When wurtzite silicon carbide (+1.5% shear strain between [1-100] and [0001]) is calculated with SCAN, the reciprocal of the direction-averaged inverse hole effective mass is 0.670 m₀, the E_strain is 1.246 meV per atom and the shear stress σ_s is 2.480 GPa. As measured, unstrained SiC (4H, P63mc) has a hole mass of 1 m_e (density-of-states).
We ran PET-MAD-S 1.6 (machine-learned potential) on Sn2GeSiO8 (space group C2/m, No. 12) and found that its bulk modulus K is 236 GPa.
We ran AM05 on ordered Hf0.5Zr0.5O2 (space group P4/mmm, No. 123) (at 8 GPa) and found that its calculated lowest direct bandgap is 3.377 eV.
We ran MACE-MPA-0+D3(BJ) (machine-learned potential) on Cd2SnZnO4 (space group Pm, No. 6) (remark: without LO-TO splitting) and found that its maximum zone-center phonon frequency (no LO-TO splitting) is 505 cm^-1.
When BiSe (bismuth monoselenide) (space group P21/c, No. 14) is calculated with r²SCAN+D3(BJ) (remark: doubtful: it includes the strain energy of another functional's geometry), the ΔE relative to P-3m1 is 148.5 meV per atom.
When Mg4GaSb (space group R-3m) is calculated with DFT (PBEsol), the mass per unit volume is 3.333 g/cm³, the mean nearest-neighbour (NN) spacing is 2.741 Å, the unit-cell parameter a is 4.627 Å, the unit-cell parameter c is 23.27 Å and the average distance from the Mg site to its first coordination shell is 2.997 Å.
When Ir3Se8 (space group R-3, No. 148) is calculated with DFT (PBEsol), the cell volume per atom is 19.2 A^3/atom.
We ran rVV10 on ZrHf2SSe5 (space group P3m1, No. 156) (-0.5% uniaxial strain along [0001]) and found that its lowest optical-branch frequency at the BZ center (negative for an imaginary mode) is 19.09 cm^-1.
When a 2D slab of W2Se3O is calculated with DFT (PBEsol), the CBM effective mass is 0.76 m₀.
We ran DFT (PBE) on HfTiV2O8 (space group C222, No. 21) (-1% biaxial strain in the (010) plane) and found that its electronic DOS in a window of about ±0.4 eV centered on the Fermi energy is 0.414 states/eV per atom, its spin polarization P close to the Fermi level is 94.58 % and its largest local spin magnetic moment μ_spin is 0.987 Bohr magnetons.
We ran PBE+D2 on CoNiSi4 (space group P4/mmm) (-2.25% uniaxial strain along [100]) and found that its electronic DOS in a window of about ±0.2 eV centered on the Fermi energy is 0.199 states/eV per atom.
When As3SbSeTe5 (space group Cm, No. 8) is calculated with PET-OMAD-S (machine-learned potential), the bulk modulus K is 39 GPa.
When MnFeNi (space group P3m1, No. 156) is calculated with DFT (PBE), the formation energy per atom is 0.12 eV atom⁻¹.
When ordered PtGe0.5Si0.5 (space group Pmc21, No. 26) is calculated with MACE-MPA-0 (machine-learned potential), the bulk modulus K is 166 GPa.
When Be3ZnO3Se (space group Pm, No. 6) is calculated with DFT (PBEsol), the CBM effective mass is 0.36 m₀.
We ran DFT (PBE) on MnFePdNi5 (space group Amm2, No. 38) (-3.6% uniaxial strain along [010]) and found that its cell volume per atom is 11.8 A^3/atom.
When SiGe (space group Imm2) (-1.5% biaxial strain in the (001) plane) is calculated with r2SCAN meta-GGA, the cell volume per atom is 22.2 A^3/atom.
We ran DFT (PBE) on Ga5AlN6 (space group P31m, No. 157) (+1.5% biaxial strain in the (0001) plane, other dimensions held) (remark: without LO-TO splitting) and found that its maximum zone-center phonon frequency (no LO-TO splitting) is 650 cm^-1.
When ordered Cd0.5Zn0.5Se (space group P-4m2, No. 115) is calculated with PET-OMAD-S (machine-learned potential) (remark: without LO-TO splitting), the maximum zone-center phonon frequency (no LO-TO splitting) is 201 cm^-1.
We ran PBE+U on Na2Fe2O3F2 (space group C2/m, No. 12) and found that its cell volume per atom is 15.6 A^3/atom.
When H2InTiO4 (space group Pm) is calculated with DFT (PBE), the avg. NN distance at the Ti site (6 neighbors) is 2.096 Å.
We ran r2SCAN meta-GGA on Ta2WTiSi4 (space group Pmm2, No. 25) and found that its formation energy per atom is -0.24 eV atom⁻¹.
We ran PET-OMAD-S+D3(BJ) (machine-learned potential) on ordered Mg0.25Zn0.75O (space group P3m1, No. 156) (-0.8% uniaxial strain along [1-100]) and found that its cell volume per atom is 11.6 A^3/atom.
When 10H-zinc sulfide (-1.5% uniaxial strain along [11-20]) is calculated with PET-MAD-S 1.6+D3(BJ) (machine-learned potential), the cell volume per atom is 19.2 A^3/atom. As measured, unstrained ZnS (10-layer polytype, P63mc) has a volume of 19.76 Å³/atom (diffraction).
We ran TPSS on KSn2 (space group Fd-3m, No. 227) and found that its cell volume per atom is 32.0 A^3/atom.
When ordered W0.4Mo0.6 (space group R-3m, No. 166) (at 5 GPa) is calculated with rSCAN, the electronic DOS in a window of about ±0.2 eV centered on the Fermi energy is 0.720 states/eV per atom.
We ran r2SCAN meta-GGA on rutile titanium dioxide (space group P42/mnm, No. 136) (+1% biaxial strain in the (001) plane) and found that its cell volume per atom is 10.5 A^3/atom. In the lab, unstrained TiO2 (P42/mnm) shows a volume of 10.41 Å³/atom (diffraction).
When Ba2CaWS6 (space group I4/m) is calculated with PET-MAD-S 1.6 (machine-learned potential), the cell volume per atom is 25.2 A^3/atom.
When ordered PbS0.5Se0.5 (space group R-3m, No. 166) (+4.5% shear strain between [1-100] and [0001]) is calculated with DFT (PBE), the E_strain is 7.812 meV per atom and the shear stress σ_s is 1.974 GPa.
When SrAl2HfO6 (space group P4/mmm, No. 123) (at 6 GPa) is calculated with mBJ, the reciprocal of the direction-averaged inverse hole effective mass is 1.012 m₀.
When CdMnTe2 (space group Cm, No. 8) (+2.25% shear strain between [100] and [010]) is calculated with vdW-DF2, the CBM effective mass is 0.13 m₀.
We ran PET-OMAD-S (machine-learned potential) on CaMg2As2 (space group P-3m1, No. 164) and found that its elastic stiffness c44 is 40.14 GPa, its Hill-averaged Poisson ratio is 0.212, its longitudinal acoustic velocity (polycrystalline average) is 5.341 km/s, its S-wave velocity of the polycrystalline material is 3.228 km/s and its Θ_D (elastic) is 374.1 K.